K2TeOF4 (Cmcm): calculated and measured properties

Volume
- expt.: 17.95 Å³/atom (diffraction)
- calculated, DFT-PBEsol: 17.87 Å³/atom
- calculated, r2SCAN+rVV10: 16.79 Å³/atom
- calculated, DFT-r2SCAN: 17.33 Å³/atom
- calculated, PET-OMAD-S (machine-learned potential): 18.38 Å³/atom
- calculated, CHGNet 0.3.0 (machine-learned potential): 18.89 Å³/atom
- calculated, PET-OMat-S (machine-learned potential): 19.37 Å³/atom